DFT results

## Ti<sub>4</sub>AuAl<sub>3</sub> (P4/mmm)
RPA@r2SCAN results
ΔH<sub>f</sub>: -0.40 eV atom⁻¹

## Pd<sub>3</sub>Ag<sub>2</sub> (P4/mmm)
DFT (LDA) results
electronic density of states near the Fermi level (within about 0.2 eV): 0.848 states/eV per atom

## C<sub>10</sub>H<sub>6</sub>B<sub>2</sub>F<sub>4</sub>N<sub>4</sub> (C2/m)
r2SCAN+D3(BJ) results
remark: doubtful
m<sub>h</sub>* (harmonic average over directions): 2.269 m0

## Sc<sub>5</sub>BiSe<sub>4</sub> (Immm), -1% (001) biaxial strain
DFT-PBEsol results
electronic density of states near the Fermi level (within about 0.2 eV): 0.547 states/eV per atom
total energy per atom referenced to zero strain: 1.892 meV per atom
mean in-plane normal stress in the tension-positive convention: -1.524 GPa

## chalcopyrite CuAlS<sub>2</sub>, +2% (110) biaxial strain
DFT-r2SCAN results
strain component in the direction normal to (110): -1.494 %

## Cs<sub>3</sub>TaSe<sub>4</sub> (I-42m), external pressure of 1.5 GPa
MS-PBEl results
average volume per atom: 48.3 Å³/atom

## Cu<sub>6</sub>InSn (P-6m2)
DFT-r2SCAN results
electronic density of states near the Fermi level (within about 0.2 eV): 0.295 states/eV per atom

## Na<sub>2</sub>PdNiO<sub>4</sub> (P2/m), up-up-down magnetic order
mBEEF results
maximum site-projected spin moment: 1.628 μ_B
relative energy E<sub>rel</sub> (ferromagnetic start = 0): 1.138 meV per Ni atom

## Nb<sub>2</sub>NiCo<sub>3</sub> (R-3m)
MACE-MPA-0 (machine-learned potential) results
C44: 73.44 GPa
VRH Poisson's ratio: 0.349
polycrystalline longitudinal sound velocity: 6.121 km s⁻¹
transverse elastic wave velocity in the polycrystal: 2.951 km s⁻¹
Θ<sub>D</sub> (elastic): 421.7 K

## Ag<sub>2</sub>CdSnSe<sub>2</sub>Te<sub>2</sub> (Fmm2)
DFT-r2SCAN results
computed VBM–CBM gap: 0.00 eV

## 4H-SnS<sub>2</sub>, external pressure of 4 GPa
r2SCAN+D3(BJ) results
average volume per atom: 20.9 Å³/atom

## Co<sub>7</sub>Fe (Imm2)
DFT-PBEsol results
spin polarization near E<sub>F</sub>: -53.06 %
maximum site-projected spin moment: 2.418 μ_B

## AuScO<sub>2</sub> (R-3m)
DFT-r2SCAN results
computed direct band gap: 2.284 eV

## Ba3Sr3Ir3Al2Ga (Cm), -0.8% uniaxial strain along [010]
DFT-HSE06 results
average volume per atom: 35.0 Å³/atom

## CdMg5Te6 (P3m1)
PET-OMat-S (machine-learned potential) results
average volume per atom: 34.9 Å³/atom

## VCu<sub>3</sub> (P6<sub>3</sub>/mmc)
DFT-PBEsol results
remark: not the ground state
electronic density of states near the Fermi level (within about 0.2 eV): 0.879 states/eV per atom
spin polarization near E<sub>F</sub>: 0.48 %
Voigt–Reuss–Hill shear modulus: 61.18 GPa
Young's modulus E in the Hill approximation: 163.2 GPa
maximum site-projected spin moment: 1.208 μ_B
energy difference ΔE with respect to the Fm-3m phase: 52.73 meV per atom

## La<sub>4</sub>Ti<sub>3</sub>O<sub>12</sub> (R-3), external pressure of 6 GPa
DFT-HSE06 results
volumetric strain: -3.401 %

## Ta<sub>5</sub>Ru (Cmmm)
DFT-PBEsol results
average volume per atom: 16.9 Å³/atom

## Au<sub>2</sub>CuSn (Fm-3m), external pressure of 6 GPa
LAK results
electronic density of states near the Fermi level (within about 0.2 eV): 0.269 states/eV per atom
average Fermi velocity: 9.649 10⁵ m/s

## HfTiNi<sub>2</sub>Si<sub>2</sub> (Amm2), -1.5% (001) biaxial strain
optB86b-vdW results
electronic density of states near the Fermi level (within about 0.2 eV): 0.535 states/eV per atom

## wurtzite MgTe (P6<sub>3</sub>mc)
HSE06+D3 results
average volume per atom: 33.1 Å³/atom
observed: volume = 32.42 Å³/atom (diffraction)

## HgGaAlSe<sub>3</sub>Te (P1)
DFT-HSE06 results
ΔH<sub>f</sub>: -0.65 eV atom⁻¹

## MnRh2WO8 (P2/m)
DFT-r2SCAN results
average distance from the W site to its 6 nearest neighbors: 1.931 Å

## alpha-O, external pressure of 4.5 GPa
DFT (LDA) results
conduction-band effective mass: 1.67 m0